NbRbO$_{3}$ (Amm2), constrained to the KNbO$_{3}$ lattice / WC / calculated smallest direct gap 2.586 eV
ZrSiS (P4/nmm), +1.6% uniaxial strain along [100], other dimensions held / PET-MAD-S 1.6 (machine-learned potential) (remark: without LO-TO splitting) / top zone-centre optical mode 317 1/cm; vs expt.: unstrained ZrSiS (tetragonal PbFCl-type, P4/nmm): highest zone-centre phonon 347 cm⁻¹ (single crystal, 300 K, Raman spectroscopy)
C14 Fe$_{2}$Hf (P6$_{3}$/mmc), at 5 gigapascals / LDA (VWN) / density of states N(E) averaged over approximately E$_{F}$ ± 0.4 eV 1.117 states/eV per atom / spin polarization P close to the Fermi level -8.92 % / largest local spin magnetic moment μ$_{spin}$ 1.480 μ_B
TaSiC$_{2}$ (P3m1) / PET-MAD-S 1.6 (machine-learned potential) / volume per atom 12.3 Å³ per atom
TiZrPb$_{2}$O$_{6}$ (Pmm2) / PBEsol0 / calculated VBM–CBM gap 4.04 eV
HfGe$_{4}$SiN$_{8}$ (C2/m), uniaxially strained by -0.75% along [001] / PBEsol / longest N–X distance (X = first-shell neighbor) 2.110 Å / mean ε$_{trans}$ 0.166 %
Ge$_{2}$SSe, freestanding sheet, strained +1% along both in-plane axes / HSE06 / calculated VBM–CBM gap 1.60 eV
Co$_{4}$WTi (Pmma) / PBEsol / density of states N(E) averaged over approximately E$_{F}$ ± 0.4 eV 1.496 states/eV per atom / spin polarization P close to the Fermi level -9.97 % / largest local spin magnetic moment μ$_{spin}$ 0.369 μ_B
HfZrCaPbO$_{6}$ (F$\bar{4}$3m) / PBE / cell parameter a 8.289 Å / theoretical density 7.150 g/cm³ / mean nearest-neighbour distance 2.239 Å
NiPtSi$_{2}$ (P4mm) / PBEsol / volume per atom 12.9 Å³ per atom
ordered Hf0.5Zr0.5SnTe4, free-standing 2D crystal, +0.75% in-plane biaxial strain / PBEsol / density of states N(E) averaged over approximately E$_{F}$ ± 0.2 eV 0.373 states/eV per atom / elastic strain energy 0.769 meV atom⁻¹ / average in-plane stress (tensile positive) 0.429 N/m
CoPtGeSi (Pmn21), on the lattice of CoNiGeSi / TPSS / density of states N(E) averaged over approximately E$_{F}$ ± 0.2 eV 0.229 states/eV per atom
Zr$_{2}$HfBa$_{3}$O$_{9}$ (Cmmm), ε$_{biax}$ = +1.5% in the (001) plane / HSE06@PBE / calculated smallest direct gap 5.248 eV
CsCl-type TiNi / MEAM (force field) / volume per atom 13.5 Å³ per atom; vs expt.: TiNi (P21/m): volume 13.70 Å³/atom (diffraction)
Al$_{2}$GaInSb$_{4}$ (P$\bar{4}$m2) / LDA / lowest Γ-point phonon frequency excluding acoustic modes (imaginary reported as negative) 41.22 1/cm
CuGeO$_{2}$ (P4/nmm) / rVV10 / lowest Γ-point phonon frequency excluding acoustic modes (imaginary reported as negative) -117.9 1/cm
SnTi$_{5}$P$_{6}$ (C2/m) / PBE / E$_{f}$ -0.86 eV/atom
CdF2, sheet / PBE / cell parameter a 3.542 Å / mean nearest-neighbour distance 2.277 Å / thickness t measured between outermost atomic centres 2.002 Å / smallest first-neighbour distance of fluorine 2.277 Å / longest F–X distance (X = first-shell neighbor) 2.277 Å
ZrGeO$_{4}$ (Pmn2$_{1}$) / r²SCAN / calculated smallest direct gap 2.602 eV
AlBNAs (P3m1) / rev-vdW-DF2 / volume per atom 14.8 Å³ per atom
LiNbO3 (Amm2) / r²SCAN / calculated VBM–CBM gap 2.86 eV; vs expt.: LiNbO3 (R3c): band gap 3.9 eV
TiSi$_{4}$C$_{5}$ (R3m), at 2 gigapascals / r²SCANh / calculated VBM–CBM gap 1.86 eV
Al$_{4}$AsP$_{3}$ (P$\bar{4}$3m), under biaxial strain of +1.5% in the (111) plane, other dimensions fixed / PBE0 / calculated smallest direct gap 2.652 eV
La3GeN3O2 (Fmm2) / MACE-MPA-0 (machine-learned potential) / lowest Γ-point phonon frequency excluding acoustic modes (imaginary reported as negative) -70.34 1/cm